Calculations on yttrium scandium carbide (Y2ScC2) [C2/m, #12] with DFT (r2SCAN) yield a formation energy of -0.43 eV/atom. Calculations on yttrium osmium chloride (Y6OsCl10) [P-1, #2] with r²SCAN+rVV10 yield a formation energy of -2.19 eV/atom. Calculations on L10 iron platinum with PBE0 yield a formation energy of -0.51 eV/atom. As measured, FePt (P4/mmm) has a formation enthalpy of -45.9 kJ/mol. Calculations on barium bismuth phosphide (Ba5Bi2P) [Pnma, #62] with r²SCAN+rVV10 yield a formation energy of -1.19 eV/atom. Calculations on samarium aluminum carbide (Sm3AlC) [Pm-3m, #221] with DFT (r2SCAN) yield a formation energy of -0.38 eV/atom. With LAK, we obtain for thallium silver selenide (TlAgSe2) [P-31m, #162] a formation energy of -0.14 eV/atom. With r²SCAN+U+rVV10, we obtain for titanium difluoride [Pc, #7] a formation energy of -3.04 eV/atom. With DFT (r2SCAN), we obtain for intermetallic La4Mg3Fe [P4/mmm, #123] a formation energy of 0.00 eV/atom. Calculations on Y7BBr12 [R-3] with r²SCAN+rVV10 yield a formation energy of -1.85 eV/atom. With MS2, we obtain for osmium diantimonide [Pnnm, #58] a formation energy of -0.05 eV/atom. Experimentally, OsSb2 (Pnnm) has a formation enthalpy of -22.2 kJ/mol, or -0.0767 eV/atom (powder, high-temperature direct synthesis calorimetry). With r²SCAN+rVV10, we obtain for Cs8Br4Cl3 [C2/m, #12] a formation energy of -1.98 eV/atom. Calculations on (O2)RhF5 [C2/m, #12] with r²SCAN+rVV10 yield a formation energy of -1.14 eV/atom.